1. NiMnO2(OH) (space group Cmc21, no. 36): PBEsol+DMFT at 600 K smaller of the magnetic-ion shares of the valence and conduction band edge states in DMFT, taken as 0 when no gap exists or a wide band sets it 55 %
2. Cs2In3 (space group I4/mmm): r2SCAN meta-GGA magnetic moment 0.0 μ_B/atom
3. MgFe2 (space group Fd-3m, no. 227): DFT (PBE) volumetric mass density 5.52 g/cm3, energy relative to competing phases 94 meV atom⁻¹, atomisation energy per atom 3.68 eV per atom, total density of states (TDOS) at EF 1.10 per eV per atom
4. rock-salt LaN (space group Fm-3m, no. 225): DFT (PBE) incompressibility 122 GPa [expt.: bulk modulus = 135 GPa (rocksalt (B1), powder, 300 K, high-pressure XRD)]
5. LiAl3O2N2 (space group P-3m1, no. 164): r2SCAN meta-GGA mean atomic volume 10 Å³/atom
6. Gd2CBr (space group P63/mmc, no. 194): r2SCAN meta-GGA magnetic moment 3.7 μ_B/atom
7. PtHf2O6 (space group Pnnm, no. 58): r2SCAN meta-GGA mean atomic volume 14 Å³/atom
8. Eu2HF3 (space group P21/m, no. 11): r2SCAN meta-GGA (remark: the magnetic order is undecided) maximum atomic magnetic moment μ_max 6.73 μ_B, Js 1.85 T, energy of the lowest non-ferromagnetic order relative to the ferromagnetic state 0.0 meV per magnetic atom
9. V2CO (space group R-3m, no. 166): DFT (PBE) magnetic moment 0.0 μ_B/atom
10. TaV3C4 (space group Pm-3m, no. 221): r2SCAN meta-GGA volumetric mass density 8.27 g/cm3, energy relative to competing phases 102 meV atom⁻¹, atomisation energy per atom 7.08 eV per atom, total density of states (TDOS) at EF 0.53 per eV per atom
11. triclinic CuWO4 (space group P-1, no. 2), element: Cu: PBEsol+U+V average linear-response Hubbard U 9.67 eV, mean linear-response V (metal–ligand) 1.10 eV, d-projected weight at the valence-band maximum (VBM) within PBEsol+U+V 4 %
12. LiTaNi2Sb2 (space group I-42d), gap: HSE06, wavelength: 589, thickness: 500: r2SCAN meta-GGA calculated Kane parameter Ep for the transition across the lowest direct bandgap 0.00 eV
13. NdFeRh3B (space group P6/mmm, no. 191): r2SCAN meta-GGA mean atomic volume 15 Å³/atom
14. KB2H7 (space group P212121, no. 19): r2SCAN meta-GGA energy relative to competing phases 39 meV atom⁻¹
15. Ac2NiMnO6 (space group R-3, no. 148): r2SCAN+U Js 0.48 T, energy of the lowest non-ferromagnetic order relative to the ferromagnetic state 42 meV per magnetic atom
16. KMn3O4 (space group I-4, no. 82): r2SCAN+U enthalpy of formation -1.8 eV per atom
17. GaCrS2 (space group R-3m, no. 166): DFT (PBE) enthalpy of formation -0.5 eV per atom
18. Na2AgF4 (space group P21/c, no. 14): r2SCAN meta-GGA calculated direct band gap 1.35 eV
19. Li2SrCdP2 (space group Pmc21, no. 26): DFT (PBEsol) mean atomic volume 20 Å³/atom
20. MgIn2Se4 (space group C2/m), gap: G0W0, wavelength: 589, thickness: 500: r2SCAN+rVV10 with independent particles and G0W0's gap spread in the absorption edge across light polarizations 0.11 eV, abs. coeff. (589 nm) 0.00 per μm, theoretical maximum solar cell efficiency for a film 500 nm thick 9.8 %, independent-particle electronic dielectric constant 6.00
21. Cs2HgSnTe4 (space group I-42m, no. 121): r2SCAN+rVV10 incompressibility 19 GPa
22. TaON (space group P4/nmm, no. 129): r2SCAN meta-GGA volumetric mass density 9.99 g/cm3, energy relative to competing phases 283 meV atom⁻¹, atomisation energy per atom 7.09 eV per atom
23. Cs2NaAcCl6 (space group Fm-3m, no. 225): G₀W₀@r2SCAN (with r2SCAN's spin-orbit coupling added) calculated lowest direct G₀W₀ quasiparticle gap including SOC 8.14 eV, calculated offset of the smallest direct gap above the band gap in G0W0 with SOC 0.00 eV
24. GdOs4B4 (space group P42/n, no. 86): r2SCAN meta-GGA mean atomic volume 13 Å³/atom
25. Na2PdC2 (space group P-3m1): r2SCAN+rVV10 mean atomic volume 18 Å³/atom
26. CsRbMgGe4 (space group F-43m): r2SCAN meta-GGA enthalpy of formation -0.2 eV per atom
27. Cs3In6Cl (space group Pm-3m, no. 221): r2SCAN meta-GGA magnetic moment 0.0 μ_B/atom
28. Fe3Co4Al (space group I41/amd, no. 141): r2SCAN meta-GGA maximum atomic magnetic moment μ_max 3.08 μ_B, Js 1.91 T, abs(P(EF)) 83 %, energy of the lowest non-ferromagnetic order relative to the ferromagnetic state 220 meV per magnetic atom
29. K3Au4 (space group R-3m, no. 166): r2SCAN meta-GGA volumetric mass density 7.27 g/cm3, energy relative to competing phases 21 meV atom⁻¹, atomisation energy per atom 2.66 eV per atom, total density of states (TDOS) at EF 0.27 per eV per atom
30. Y2CuIn (space group Fm-3m, no. 225): DFT (PBE) enthalpy of formation -0.3 eV per atom
31. laitakarite (Bi4Se3) (space group R-3m): r2SCAN+rVV10 volumetric mass density 8.30 g/cm3, energy relative to competing phases 5 meV atom⁻¹, atomisation energy per atom 2.92 eV per atom, total density of states (TDOS) at EF 0.04 per eV per atom
32. zinc-blende MnTe: HSE06 hybrid DFT calculated band gap 2.8 eV [expt.: MnTe (zincblende, F-43m): band gap = 3.2 eV (film)]